Calculated properties

MgSi [Pnma] / r2SCAN meta-GGA / mean Bader charge on magnesium atoms: 1.58 e / mean Bader charge on silicon atoms: -1.58 e
MgAg6Ga5 [C2/m] / r2SCAN meta-GGA / E_f: 0.01 eV per atom
Nb10Ge7 [P-31m] / r2SCAN meta-GGA / interband contribution to ε_2 at 0.5 eV: 74 / interband contribution to ε_2 at 0.75 eV: 57 / interband contribution to ε_2 at 1 eV: 42 / interband contribution to ε_2 at 1.25 eV: 39 / interband contribution to ε_2 at 1.5 eV: 28 / interband contribution to ε_2 at 2 eV: 21
Tl2Pb3Br8 [C2/m] / r2SCAN+rVV10 / electron effective mass for density of states calculations: 0.61 m_0 / CB effective density of states at room temperature: 1.2e+19 cm^-3 / energy separation to the next conduction band: 0.48 eV / m_h: 1.0 m_0 / valence-band density-of-states effective mass: 1.4 m_0 / effective density of states in the valence band at room temperature: 3.9e+19 cm^-3
CuTiF6 [P-1] / r2SCAN meta-GGA / m_h* at 22° from [1−10]: 7.9 m_0 / hole effective mass m_h* at 8° from [100]: 16 m_0
La2PdPtSb2 [P3m1] / r2SCAN+rVV10 / n(La 5d) per atom summed over filled states: 2.0 / DOS-weighted average of E − E_F over occupied La 5d states: -3.06 eV / n(La 4f) per atom summed over filled states: 0.2 / DOS-weighted average of E − E_F over occupied La 4f states: -2.18 eV / n(Pd 4d) per atom summed over filled states: 9.3 / DOS-weighted average of E − E_F over occupied Pd 4d states: -3.44 eV
Ca2LaRh [Cmcm] / r2SCAN meta-GGA / N(E_F): 0.49 per eV per atom
YGa [Pm-3m] / r2SCAN meta-GGA / volume per atom: 22.7 Å³/atom; vs experiment: YGa (Cmcm): volume = 23.79 Å³/atom (diffraction)